We ran DFT (PBEsol) on trigonal Al2AsGaP2 in P3m1, no. 156 (+2% biaxial strain parallel to (0001)) and found that its directionally averaged hole effective mass (harmonic mean) is 0.258 m0, its E_strain is 8.916 meV atom⁻¹ and its mean in-plane stress σ_∥ (positive = tensile) is 3.340 GPa. When RbLaS2 in R-3m is calculated with DFT (PBEsol), the directionally averaged hole effective mass (harmonic mean) is 0.753 m0, the Voigt–Reuss–Hill shear modulus is 23.09 GPa, the VRH Young's modulus is 58.26 GPa, the c11 is 80.20 GPa and the c12 is 25.23 GPa. When unstrained PbSe (Fm-3m) is measured, the hole mass is 0.34 m_e (300 K). We ran WC on rock-salt lead monoselenide in Fm-3m, no. 225 (+4.5% [001] uniaxial strain, lateral dimensions fixed) and found that its directionally averaged hole effective mass (harmonic mean) is 0.128 m0, its E_strain is 21.42 meV atom⁻¹ and its applied uniaxial stress (σ > 0 for tension) is 4.750 GPa. We ran DFT (PBEsol) on AlB2N3 in I-4m2 (-1% biaxial strain in the (100) plane) (remark: doubtful) and found that its directionally averaged hole effective mass (harmonic mean) is 0.801 m0. When HInO2 in Pmn21 is calculated with r2SCAN+rVV10, the directionally averaged hole effective mass (harmonic mean) is 1.096 m0. When NaCl-type barium monotelluride is calculated with DFT (PBEsol), the directionally averaged hole effective mass (harmonic mean) is 0.353 m0, the Voigt–Reuss–Hill shear modulus is 18.08 GPa, the VRH Young's modulus is 45.71 GPa, the c11 is 79.41 GPa and the c12 is 8.72 GPa. In the lab, ZnO (wurtzite, P63mc) at ambient pressure shows a hole mass of 0.59 m_e. When rock-salt zinc monoxide (at a pressure of 6 GPa) is calculated with r2SCAN meta-GGA, the directionally averaged hole effective mass (harmonic mean) is 0.771 m0. When ceria (CeO2) in Fm-3m (at 5 GPa) is calculated with DFT-LDA, the directionally averaged hole effective mass (harmonic mean) is 1.282 m0. When rhombohedral Ga3Ge2H3SiSr3 in R3, no. 146 is calculated with DFT (PBEsol) (remark: doubtful), the directionally averaged hole effective mass (harmonic mean) is 0.305 m0. We ran PBE+D2 on cubic boron monoarsenide in F-43m, no. 216 (+1.2% biaxial strain parallel to (111)) and found that its directionally averaged hole effective mass (harmonic mean) is 0.233 m0, its E_strain is 4.215 meV atom⁻¹ and its mean in-plane stress σ_∥ (positive = tensile) is 4.136 GPa. In experiments on unstrained BN (cubic, F-43m), the shear modulus is 409 GPa and the Young's modulus is 850 GPa (ceramic, 298 K). When cubic boron nitride (-0.5% biaxial strain parallel to (111)) is calculated with DFT (PBEsol), the directionally averaged hole effective mass (harmonic mean) is 0.519 m0, the Voigt–Reuss–Hill shear modulus is 396.4 GPa, the VRH Young's modulus is 893.3 GPa, the E_strain is 1.013 meV atom⁻¹ and the mean in-plane stress σ_∥ (positive = tensile) is -5.460 GPa. When CuAu-ordered Ga0.5Al0.5N in P-4m2, no. 115 is calculated with LAK, the directionally averaged hole effective mass (harmonic mean) is 0.561 m0. We ran WC on rock-salt SrTe in Fm-3m (+0.8% biaxial strain in the (001) plane) and found that its directionally averaged hole effective mass (harmonic mean) is 0.332 m0, its E_strain is 1.098 meV atom⁻¹ and its mean in-plane stress σ_∥ (positive = tensile) is 0.740 GPa. We ran r2SCAN meta-GGA on O3-sodium cobalt oxide (+0.5% biaxial strain parallel to (0001)) (remark: doubtful) and found that its directionally averaged hole effective mass (harmonic mean) is 4.207 m0. When rhombohedral tetraaluminium tricarbide (at a pressure of 15 GPa) is calculated with DFT (PBEsol), the directionally averaged hole effective mass (harmonic mean) is 0.803 m0, the Voigt–Reuss–Hill shear modulus is 126.4 GPa, the VRH Young's modulus is 318.6 GPa, the c11 is 408.4 GPa and the c12 is 178.3 GPa. When defect chalcopyrite HgIn2Te4 is calculated with DFT (PBE), the directionally averaged hole effective mass (harmonic mean) is 0.142 m0. We ran RPBE on cubic KTaO3 (potassium metatantalate) in Pm-3m, no. 221 (remark: doubtful) and found that its directionally averaged hole effective mass (harmonic mean) is 1.512 m0. As measured, unstrained Bi2O2Se (I4/mmm) has a hole mass of 2.41 m_e (single crystal, longitudinal, ARPES). We ran PW91 on Bi2O2Se in I4/mmm (+1.5% biaxial strain in the (001) plane) and found that its directionally averaged hole effective mass (harmonic mean) is 0.497 m0. We ran WC on rhombohedral CuScO2 (copper scandium oxide) in R-3m, no. 166 (at the lattice parameters of CuInO2) (remark: doubtful) and found that its directionally averaged hole effective mass (harmonic mean) is 1.047 m0. When trigonal ordered Ge0.25Si0.75 in P3m1, no. 156 (+0.8% biaxial strain parallel to (0001)) is calculated with DFT (PBEsol) (remark: doubtful: the gap is so narrow that the bands may be inverted), the directionally averaged hole effective mass (harmonic mean) is 0.193 m0. When calcite calcium carbonate (at a pressure of 20 GPa) is calculated with DFT (PBE), the directionally averaged hole effective mass (harmonic mean) is 2.277 m0. In the lab, unstrained CdS (wurtzite, zincblende) shows a hole mass of 0.8 m_e (300 K). When zinc-blende cadmium monosulfide (+2.4% biaxial (001) strain at constant perpendicular cell length) is calculated with WC, the directionally averaged hole effective mass (harmonic mean) is 0.256 m0, the E_strain is 10.79 meV atom⁻¹ and the mean in-plane stress σ_∥ (positive = tensile) is 2.797 GPa. We ran DFT (PBEsol) on tetragonal AlGa2P3 in I-4m2, no. 119 and found that its directionally averaged hole effective mass (harmonic mean) is 0.252 m0. We ran DFT-LDA on monoclinic ordered Mg3Sb0.5As1.5 in Cm, no. 8 and found that its directionally averaged hole effective mass (harmonic mean) is 0.160 m0 and its excess enthalpy over a mechanical mixture of P-3m1 Mg3Sb2 and P-3m1 Mg3As2 is 15.19 meV atom⁻¹. Measurements on unstrained SiC (3C, F-43m) find a hole mass of 0.45 m_e. When zinc-blende carborundum (+2.4% [110] uniaxial strain, lateral dimensions fixed) is calculated with DFT-LDA, the directionally averaged hole effective mass (harmonic mean) is 0.499 m0, the E_strain is 9.026 meV atom⁻¹ and the applied uniaxial stress (σ > 0 for tension) is 11.70 GPa. In experiments on unstrained SnO2 (P42/mnm), the shear modulus is 98 GPa (polycrystal, 293 K), the Young's modulus is 263 GPa (298 K), the C11 is 261.7 GPa (single crystal) and the C12 is 177.2 GPa (single crystal). When tetragonal rutile tin(IV) oxide (-1% biaxial strain parallel to (001)) is calculated with DFT (PBEsol), the directionally averaged hole effective mass (harmonic mean) is 1.374 m0, the Voigt–Reuss–Hill shear modulus is 88.81 GPa, the VRH Young's modulus is 232.9 GPa, the c11 is 244.0 GPa and the c12 is 181.4 GPa. When HAlO2 in Pmn21 (+3% biaxial strain in the (001) plane, other dimensions held) is calculated with DFT (PBE), the directionally averaged hole effective mass (harmonic mean) is 1.872 m0, the E_strain is 15.24 meV atom⁻¹ and the mean in-plane stress σ_∥ (positive = tensile) is 10.38 GPa. We ran LDA+U on tetragonal ordered Ge0.5Si0.5O2 in I-4, no. 82 (remark: doubtful) and found that its directionally averaged hole effective mass (harmonic mean) is 5.545 m0. We ran DFT (PBE) on rhombohedral AlInO3 in R3m, no. 160 (remark: doubtful) and found that its directionally averaged hole effective mass (harmonic mean) is 1.530 m0. We ran DFT (PBEsol) on MgZnO2 in P-4m2 (-2% biaxial strain in the (100) plane) and found that its directionally averaged hole effective mass (harmonic mean) is 0.829 m0, its Voigt–Reuss–Hill shear modulus is 39.45 GPa, its VRH Young's modulus is 108.4 GPa, its E_strain is 6.916 meV atom⁻¹ and its mean in-plane stress σ_∥ (positive = tensile) is -4.192 GPa. We ran PW91 on tetragonal ordered Sc0.25Ga0.25Al0.5N in P4mm, no. 99 and found that its directionally averaged hole effective mass (harmonic mean) is 0.323 m0. When tetragonal AlB2N2P in I-4m2, no. 119 (uniaxially strained by -1.2% along [100]) is calculated with DFT (PBEsol), the directionally averaged hole effective mass (harmonic mean) is 0.355 m0, the E_strain is 1.835 meV atom⁻¹ and the applied uniaxial stress (σ > 0 for tension) is -5.236 GPa.